Simulation summary

Compound	Symmetry	System	Method	Remark	Result	experiment
Ba2 Nb1 O6 Zr1	Fm-3m, cubic	-	DFT (PBEsol)	-	frequency of the lowest Γ-point optical mode (negative values denote imaginary frequencies) 115.7 cm⁻¹	-
Hf1 O8 Zr3	P-4m2, tetragonal	+0.5% equibiaxial strain in (001)	DFT (PBEsol)	-	mean atomic volume 11.1 Å3/atom	-
Al1 In1 Mn1 Ni1	P4/mmm, tetragonal	+3% biaxial (001) strain at constant perpendicular cell length	DFT (PBE)	-	DOS within ~0.2 eV of E_F 0.549 states/eV per atom; spin polarisation in the vicinity of the Fermi level -7.20 %; maximum local spin moment 3.105 μ_B; strain energy E_s 15.03 meV per atom; half-trace of the in-plane stress tensor (compression negative) 5.597 GPa	-
In3P2As	Imm2	-	DFT (PBEsol)	doubtful: the gap is so narrow that the bands may be inverted	conduction-band effective mass 0.02 mₑ	-
Nb1 S4 Se4 W3	Pm, monoclinic	+1.5% uniaxial deformation along [010]	PBE+D3(BJ)	-	DOS within ~0.4 eV of E_F 0.249 states/eV per atom; strain energy E_s 2.446 meV per atom; applied uniaxial stress (σ > 0 for tension) 2.791 GPa	-
ZrTa2C3	C2/c	-	MACE-MPA-0 (machine-learned potential)	-	ΔE relative to the Immm configuration -3.092 meV per atom	-
Hg4 S1 Se3	P3m1, trigonal	-	Stillinger-Weber (force field)	without LO-TO splitting	ω_max(Γ) 335 cm⁻¹	-
LaBiLu2O6	P-3m1	-	PBEsol0	-	calculated E_g^dir 3.752 eV	-
Al6 Ni1	R-3m, rhombohedral	-3.6% biaxial (0001) strain at constant perpendicular cell length	SevenNet-l3i5 (machine-learned potential)	-	strain energy E_s 28.52 meV per atom; half-trace of the in-plane stress tensor (compression negative) -9.433 GPa	-
Sb2 Se1 Te2	-	nanosheet, uniaxial strain of +2% parallel to the shortest primitive vector	DFT (PBEsol)	-	conduction-band effective mass 0.10 mₑ	-
face-centered cubic Rh	-	-	r2SCAN+rVV10	-	C44 202.7 GPa	C44 = 184.1 GPa (single crystal, 300 K)
C2 Cr3 N1	P-62m, hexagonal	+0.8% equibiaxial strain in (0001)	LDA (VWN)	doubtful	DOS within ~0.2 eV of E_F 0.401 states/eV per atom	-